DFT results

Within GGA-PBEsol, Nb2Pd (Fmmm) is found to have a V/N of 16.4 Å³ per atom. Within BEEF-vdW, GdScO3 (Pnma) (-2% uniaxial strain along [001]) is found to have a highest spin moment of any atom of 6.759 Bohr magnetons. tungsten disulfide (No. 166) was studied in r2SCAN meta-GGA, where its density of electronic states g(E) within roughly 0.2 eV on either side of the Fermi level equals 0.361 states/eV per atom and its average Fermi velocity equals 4.736 10⁵ m/s. Ga3P2As (No. 25) was studied in GGA-PBEsol, where its formation energy from the elements equals -0.37 eV per atom. Cu3Al2Mo3 (No. 115) was studied in r2SCAN+SOC, where its calculated E_gap equals 0.00 eV. CrSeTe (No. 156) was studied in DFT-LDA, where its magnetic moment equals 0.78 μ_B/atom. Within PET-MAD-S 1.6 (machine-learned potential), In7As2Sb5 (No. 160) is found to have a lowest zone-center optical phonon frequency (negative if imaginary) of 21.10 cm⁻¹. Within HSE06 hybrid DFT, Cu2HgSiSeTe3 (Cm) (-1.2% uniaxial strain along [100]) is found to have a calculated E_gap of 0.86 eV. Al5CoLa (No. 123) was studied in PET-OMat-S (machine-learned potential), where its elastic tensor component C44 equals 57.75 GPa, its Poisson's ratio (Voigt–Reuss–Hill average) equals 0.196, its vL (polycrystal) equals 6.240 km/s, its polycrystalline transverse sound velocity equals 3.837 km/s and its Debye characteristic temperature from elastic data equals 475.3 K. In3GaAl2P6 (P-4m2) was studied in HSE06 hybrid DFT, where its calculated E_gap equals 2.26 eV. rutile GeO2 (P42/mnm) (+2% biaxial strain in the (110) plane) was studied in PBE0, where its calculated Eg^dir equals 3.857 eV. When unstrained GeO2 (rutile, P42/mnm) is measured, the band gap is 4.68 eV (10 K, optical absorption). Within SCAN, ordered Hf0.5Zr0.25Ti0.25N (No. 156) (remark: doubtful: it includes the strain energy of another functional's geometry) is found to have a formation energy from the elements of -1.90 eV per atom. Within PBE0, SnHfS2Se2 (No. 44) is found to have a calculated Eg^dir of 1.311 eV. TaW3Ag2 (Cmmm) was studied in r2SCAN meta-GGA, where its density of electronic states g(E) within roughly 0.2 eV on either side of the Fermi level equals 0.591 states/eV per atom, its direction-averaged Drude plasma frequency equals 5.491 eV and its bulk resistivity × MFP, directional mean equals 10.18 10⁻¹⁶ Ω m². ZnMgKBO3Br2 (No. 146) was studied in HSE06 hybrid DFT, where its formation energy from the elements equals -2.17 eV per atom. ordered In0.75Ga0.25Se (No. 160) (uniaxial [11-20] strain of -0.8%) was studied in rVV10, where its E_strained − E_unstrained equals 0.319 meV atom⁻¹ and its σ_uniaxial (tensile > 0) equals -0.435 GPa. Within rSCAN, Co3VS4 (No. 215) is found to have a V/N of 16.5 Å³ per atom. Within GGA-PBEsol, InZnMg2 (No. 65) is found to have an average Fermi velocity of 10.91 10⁵ m/s, an isotropic shear modulus μ (Hill approximation) of 19.75 GPa, an E_Hill of 52.20 GPa, a direction-averaged Drude plasma frequency of 8.956 eV, a bulk resistivity × MFP, directional mean of 8.149 10⁻¹⁶ Ω m² and a Poisson's ratio (Voigt–Reuss–Hill average) of 0.321. NbCuNi6 (Cmmm) was studied in HSE06 hybrid DFT, where its density of electronic states g(E) within roughly 0.2 eV on either side of the Fermi level equals 0.379 states/eV per atom. Within GGA-PBEsol, ZnNa2O2 (No. 166) (in the Na2NiO2 lattice) (remark: without LO-TO splitting) is found to have a highest Γ-point phonon frequency of 436 cm⁻¹. ordered Mg0.2Cd0.8S0.4Se0.6 (No. 44) (biaxially strained by +3% in the (001) plane) was studied in r2SCAN0 (remark: doubtful: the k-mesh, or the interpolation on it, may be too coarse), where its calculated Eg^dir equals 2.766 eV. Within revTPSS, CrB-type molybdenum monoboride (biaxially strained by +2.4% in the (100) plane) is found to have a density of electronic states g(E) within roughly 0.2 eV on either side of the Fermi level of 0.468 states/eV per atom, an average Fermi velocity of 5.783 10⁵ m/s, an E_strained − E_unstrained of 22.02 meV atom⁻¹ and an average in-plane normal stress (+ tensile, − compressive) of 14.05 GPa. Within PET-OMat-S (machine-learned potential), SrCaNBr (P-3m1) (remark: without LO-TO splitting) is found to have a highest Γ-point phonon frequency of 463 cm⁻¹. Al4WTi3 (No. 12) was studied in GGA-PBEsol, where its resistivity ρ at 300 K equals 24.3 uOhm cm. Within CHGNet 0.3.0 (machine-learned potential), VRb2Cl3F (No. 71) (uniaxial [001] strain of +2.4%) (remark: not the ground state) is found to have a V/N of 27.6 Å³ per atom. SnCs2Cl2I2 (No. 139) (+1.6% biaxial strain parallel to (100), zero out-of-plane strain) was studied in r2SCAN meta-GGA, where its E_strained − E_unstrained equals 2.322 meV atom⁻¹ and its average in-plane normal stress (+ tensile, − compressive) equals 0.514 GPa. HfTi2In (Pmmm) was studied in HSE06 hybrid DFT, where its calculated E_gap equals 0.00 eV. Zn2MgS2Te (No. 44) (uniaxial [100] strain of -2.4%) was studied in HSE06 hybrid DFT, where its calculated Eg^dir equals 2.110 eV. Within MS0, Pd2LaBaP2 (No. 164) (at a pressure of 6 GPa) is found to have a density of electronic states g(E) within roughly 0.2 eV on either side of the Fermi level of 0.242 states/eV per atom. Within HISS, LaPdGaAl (R3m) is found to have a density of electronic states g(E) within roughly 0.2 eV on either side of the Fermi level of 0.426 states/eV per atom and an average Fermi velocity of 5.620 10⁵ m/s. Within r2SCAN meta-GGA, bismuth tungstate (No. 41) (uniaxial [010] strain of -0.75%) is found to have a V/N of 13.9 Å³ per atom. Experiment gives unstrained Bi2WO6 (Pca21) a volume of 13.53 Å³/atom (296 K, diffraction). CuSrSeF (No. 129) (uniaxial [110] strain of -1%) was studied in HSE06 hybrid DFT, where its calculated Eg^dir equals 2.426 eV, its E_strained − E_unstrained equals 0.377 meV atom⁻¹ and its σ_uniaxial (tensile > 0) equals -0.659 GPa. In the lab, CuSrSeF (P4/nmm) shows a band gap of 2.8 eV (film, UV-vis-NIR optical transmission).